{"compound": "Li8GeO6", "space_group": "R-3", "system": "+0.8% biaxial strain in the (0001) plane", "method": "HSE06 hybrid DFT", "calculated energy band gap [eV]": 5.93}
{"compound": "trigonal Si6O", "space_group": "#162", "method": "LDA (VWN)", "calculated energy band gap [eV]": 0.00}
{"compound": "orthorhombic stannous oxide (SnO)", "space_group": "#31", "experiment": "SnO (P4/nmm): band gap 0.7 eV (indirect, optical absorption)", "method": "HSE06@PBE", "calculated energy band gap [eV]": 2.00}
{"compound": "monoclinic Pd3Cd3Sb2", "space_group": "#6", "system": "under biaxial strain of +3% in the (010) plane", "method": "SCAN", "calculated energy band gap [eV]": 0.00}
{"compound": "tetragonal Ba2ZrSnO6", "space_group": "#123", "system": "under biaxial strain of -1.2% in the (110) plane", "experiment": "unstrained BaZr0.5Sn0.5O3 (alloy, Pm-3m): band gap 4.2 eV (UV-vis diffuse reflectance at room temperature)", "method": "r2SCAN+rVV10", "calculated energy band gap [eV]": 4.18}
{"compound": "tetragonal GeS2", "space_group": "I-42d", "experiment": "GeS2 (amorphous): optical gap 3.07 eV (298 K, Tauc gap)", "method": "PBE+D3(BJ)", "calculated energy band gap [eV]": 2.23}
{"compound": "orthorhombic Ga3Al3P4As2", "space_group": "#25", "method": "DFT (PBEsol)", "calculated energy band gap [eV]": 1.26}
{"compound": "orthorhombic Ti2NiSi6", "space_group": "#71", "method": "DFT (PBE)", "calculated energy band gap [eV]": 0.00}
{"compound": "trigonal TiPtS2Se2", "space_group": "#156", "system": "same cell size and shape as SnPtS2Se2", "method": "DFT-LDA", "calculated energy band gap [eV]": 0.00}
{"compound": "WMoS4", "space_group": "P-6m2", "system": "-2.4% uniaxial strain along [11-20]", "experiment": "unstrained WMoS4 (alloy, P63/mmc): band gap 1.4 eV (photoluminescence at ambient conditions)", "method": "GW (G₀W₀@PBE)", "calculated energy band gap [eV]": 1.17}
{"compound": "Mg2ZrTiO6", "space_group": "Amm2", "method": "rSCAN", "calculated energy band gap [eV]": 3.52}
{"compound": "In2PSb", "space_group": "P-4m2", "system": "on the lattice of In2AsSb", "method": "DFT-LDA", "calculated energy band gap [eV]": 0.00}
{"compound": "orthorhombic Sn2SSe", "space_group": "#38", "method": "rev-vdW-DF2", "calculated energy band gap [eV]": 0.41}
{"compound": "ReSSe", "space_group": "P-3m1", "experiment": "ReSSe (alloy, P-1): optical gap 1.39 eV (exciton peak in optical absorption)", "method": "MS2", "calculated energy band gap [eV]": 0.00}
{"compound": "Ge2S3Se", "system": "isolated sheet", "method": "DFT (PBE)", "calculated energy band gap [eV]": 0.19}
{"compound": "trigonal Sc2TeSe", "space_group": "#156", "method": "r2SCAN+D3(BJ)", "calculated energy band gap [eV]": 0.00}